Computed values

Crystal  Space group  System  measured  Method  Remark  Computed smallest direct gap [eV]
Al2BAs3  P3m1  (11-20) surface, 5.7 Å film  -  HSE06@PBE  doubtful: the step to a band edge, which was taken from another method's bands, may not hold here  0.742
ordered In0.5Ga0.5S  P63mc, hexagonal  ultrathin sheet, 2 layers thick  -  HSE06+D3(BJ)  -  2.425
β-GaS  P63/mmc  sheet, 3 layers  bulk GaS (P63/mmc): smallest direct gap = 2.83 eV (single crystal, 298 K, peak position, possibly excitonic, reflection peak)  r2SCAN+D4  -  2.423
LuInO3 (lutetium indium oxide)  R-3, rhombohedral  (0001) surface, film thickness 9.8 Å  -  PBEsol  -  2.145
cotunnite (PbCl2)  Pnma  (100) surface, 7.5 Å film  bulk PbCl2 (orthorhombic, Pnma): band gap = 4.86 eV (5 K, from n=1 and n=2 excitons, assumed hydrogenic, exciton series)  HSE06@PBE  -  3.759
β-Ga2Se3  Cc  (010) surface, 17.5 Å film  bulk Ga2Se3 (β, Cc): band gap = 1.98 eV (300 K, electrical)  LDA  -  1.175
stishovite (silica)  -  (100) surface, film thickness 6.3 Å  bulk SiO2 (P42/mnm): optical gap = 8.75 eV (single crystal, 290 K, optical absorption threshold)  PBEsol  -  4.588
(110) 3C-aluminum nitride surface  -  film thickness 9.3 Å  AlN (F-43m): smallest direct gap = 5.93 eV (film, spectroscopic ellipsometry)  HSE06@PBE  -  4.113
CaCd2P2 (calcium cadmium phosphide)  P-3m1, trigonal  (11-20) surface, film thickness 6.5 Å  bulk CaCd2P2 (P-3m1): band gap = 1.58 eV (powder, photoluminescence)  PBE0@PBE  -  1.746
InP (indium phosphide)  -  (110) surface slab, ~8 Å thick, outermost P replaced by Sb  -  PBE  -  0.502
BrIPb  R3m, rhombohedral  ultrathin sheet, 3 layers thick  -  vdW-DF-cx  -  2.347
4H-SnS2  P63mc  -  SnS2 (P-3m1): smallest direct gap = 2.88 eV (optical measurement)  PBE+D3(BJ)  -  1.442
(10-10) ordered ZnS0.5Se0.5 surface  P63mc, hexagonal  film thickness 10.3 Å  -  PBE+D3  -  1.399
BiTaTe4 (bismuth tantalum telluride)  Pmn21, orthorhombic  (100) surface, film thickness 7.8 Å  -  PW91  -  0.557
δ-gallium selenide  -  ultrathin sheet, 2 layers thick  GaSe (P63mc): band gap = 3.0 eV (film, 2 layers, 77 K, scanning tunnelling spectroscopy)  HSE06@PBE  -  2.377
(11-20) AlBNP surface  R3m, rhombohedral  film thickness 7.9 Å  -  HSE06@PBE  -  2.176
NaSbSeTe  Pmn21, orthorhombic  ultrathin sheet, number of layers: 1  -  HSE06  doubtful: the k-mesh, or the interpolation on it, may be too coarse  0.466
ordered Sc0.5Al0.5N  P4/mmm, tetragonal  -  -  PBE  -  0.667
epsilon-indium monoselenide  -  -  band gap = 1.31 eV (4 K, near-band-edge photoluminescence peak)  PBEsol+D3(BJ)  -  0.200
CGe2O2  I-4m2, tetragonal  ultrathin sheet, number of layers: 1  -  PBE0@PBE  -  3.864
NaSi2N3  Cmc21  (110) surface, 9.5 Å film  -  HSE06@PBE  -  4.506
AlBP2  Cm  (010) surface, 6.6 Å film  -  PBEsol  -  0.859
AsGa3Sb2  Imm2, orthorhombic  -  -  r2SCAN+D4  -  0.311
(010) ordered Cd0.5Zn0.5S0.5Se0.5 surface  Pmc21, orthorhombic  film thickness 14.1 Å  Cd0.5Zn0.5S0.5Se0.5 (wurtzite, P63mc): band gap = 2.43 eV (film, 300 K, optical transmission)  HSE06@PBE  -  2.266
vacancy-ordered double perovskite cesium hexachlorostannate  -  -  optical gap = 4.89 eV (powder, diffuse reflectance)  HSE06@PBE  -  3.994
(100) HInO2 surface  Pmn21, orthorhombic  film thickness 6.6 Å  HInO2 (Pmn21): optical gap = 3.7 eV (at an unstated temperature, by diffuse reflectance, on a powder)  HSE06@PBE  -  3.386
(010) ordered Ge0.5Si0.5O2 surface  P21/c, monoclinic  film thickness 8.7 Å  -  HSE06@PBE  -  4.612
rock-salt BaS  Fm-3m  (110) surface, 9.1 Å film  bulk BaS (NaCl type, Fm-3m): smallest direct gap = 3.94 eV (single crystal, 2 K, direct gap at X point)  PBEsol+D3(BJ)  -  2.132
CsCl-type CsBr  Pm-3m  (110) surface, 15.0 Å film  bulk CsBr (CsCl type, Pm-3m): band gap = 7.3 eV (mostly low-temperature values)  HSE06@PBE  -  5.073
(100) ordered Sn0.5Ge0.5O2 surface  I-4m2, tetragonal  film thickness 7.8 Å  -  HSE06@PBE  -  3.664
zinc-blende ZnSe  F-43m  (110) surface, 11.9 Å film  bulk ZnSe (zincblende, F-43m): band gap = 2.67 eV  HSE06@PBE  -  2.742
anatase titanium dioxide  -  -  smallest direct gap = 3.5 eV (anatase)  PBE+U  -  2.801